Computed values

RuPdNi₂Ge₄ in Pm, No. 6 by BLYP => near-Fermi-level density of states (DOS, window half-width ≈ 0.2 eV) 0.520 states/eV per atom
Cs₄BiTaCl₁₂ in R3̄m, No. 166, -1% biaxial strain parallel to (0001) by PBE => strain perpendicular to the (0001) plane 0.924 %
CoNi₇SiGe₇ in Cm, No. 8, +2.25% biaxial strain parallel to (100) by PBEsol => strain energy Es 6.878 meV per atom, mean biaxial stress (tension positive) 3.908 GPa
MoWSe₄, 2D sheet by LDA => calculated Eg^dir 1.585 eV
CuI in P4/nmm, -2% uniaxial strain along [110] by PET-OMAD-S+D3(BJ) (machine-learned potential) (remark: without LO-TO splitting) => highest phonon wavenumber at q = 0 (without LO–TO splitting) 178 cm⁻¹; vs observed: unstrained CuI (F-43m): highest zone-centre phonon = 126 cm⁻¹ (300 K, inelastic neutron scattering)
CuAlSSe in R3m, No. 160 by LDA => elastic stiffness c33 126.5 GPa, elastic stiffness c44 21.34 GPa, Poisson's ratio from the Hill-averaged bulk and shear moduli 0.325, longitudinal acoustic velocity (polycrystalline average) 5.245 km s⁻¹, speed of sound (shear waves, polycrystal) 2.671 km s⁻¹, Debye temperature (elastic) 332.7 K
α-silicon nitride in P31c, No. 159 by PBE => calculated Eg^dir 4.689 eV; vs observed: optical gap = 5.6 eV (powder, diffuse reflectance edge)
CsW2O6 in Fd-3m, -1% biaxial strain in the (001) plane by PBEsol => volume per atom 15.1 Å3/atom
GeSi4C5 in Cm by GLLB-SC => calculated band-gap energy 2.56 eV
TiBr₂ (titanium dibromide), 2D sheet, uniaxial strain εxx = +1.2%, x ∥ shortest lattice vector by PBEsol => strain energy Es 1.010 meV per atom, uniaxial stress as force per unit width (positive for tension) 0.877 N/m
beta′-CuZn by PBE => volume per atom 13.1 Å3/atom; vs observed: volume = 12.77 Å³/atom (diffraction)
GeSi₅ in P3m1, No. 156, at 4 GPa by PBE (remark: without LO-TO splitting) => highest phonon wavenumber at q = 0 (without LO–TO splitting) 514 cm⁻¹
PtNi₃GeSi₃ in Pm, No. 6, -0.8% biaxial strain parallel to (001) by PBE => volume per atom 13.4 Å3/atom
LuScSi₂Se₇ in C2, No. 5, at 8 GPa by optB88-vdW => calculated band-gap energy 0.85 eV
MnFePtNi in Pmmm, No. 47, +2.4% uniaxial deformation along [100] by PBE => near-Fermi-level density of states (DOS, window half-width ≈ 0.2 eV) 1.126 states/eV per atom, spin polarization ratio near the Fermi energy -33.48 %, maximum site-projected spin moment 3.299 μB, strain energy Es 3.337 meV per atom, uniaxial tensile stress (negative in compression) 3.534 GPa
VNbC₂ in P6̄, No. 174 by PBEsol (remark: doubtful: it includes the strain energy of another functional's geometry) => formation energy per atom -0.01 eV atom⁻¹
Bi₂CrO₆ in I4̄2m, No. 121 by RPBE (remark: doubtful) => directional harmonic mean hole mass ⟨1/mh*⟩⁻¹ 4.923 m_e
NbMoN₂ in P6̄m2, No. 187 by rev-vdW-DF2 => calculated band-gap energy 0.00 eV
GaNbSe₄ in P2/m, No. 10, +1.6% biaxial strain parallel to (100) by LDA (VWN) => near-Fermi-level density of states (DOS, window half-width ≈ 0.2 eV) 0.377 states/eV per atom
CaH₂O₂, 2D sheet, +3% in-plane biaxial strain by HSE06@PBE => CBM depth below vacuum 1.04 eV
SrY2CoO5 in Immm, spins ferromagnetic by revPBE => total magnetic moment per atom 0.24 μB per atom
Sn₂Si₆C₇Ge in P3m1, No. 156 by MACE-MPA-0 (machine-learned potential) => elastic stiffness c44 43.44 GPa, Poisson's ratio from the Hill-averaged bulk and shear moduli 0.302, longitudinal acoustic velocity (polycrystalline average) 6.859 km s⁻¹, speed of sound (shear waves, polycrystal) 3.651 km s⁻¹, Debye temperature (elastic) 515.0 K
Hf₂ZrSiO₈ in Amm2, No. 38, at the lattice parameters of Hf₂ZrTiO₈ by mBJ => directional harmonic mean hole mass ⟨1/mh*⟩⁻¹ 3.342 m_e
Mg₃Zn₂CdSe₆ in P31m, No. 157 by PBEsol => elastic stiffness c13 36.74 GPa, elastic stiffness c33 87.77 GPa, elastic stiffness c44 14.73 GPa, Poisson's ratio from the Hill-averaged bulk and shear moduli 0.352, longitudinal acoustic velocity (polycrystalline average) 4.208 km s⁻¹, speed of sound (shear waves, polycrystal) 2.012 km s⁻¹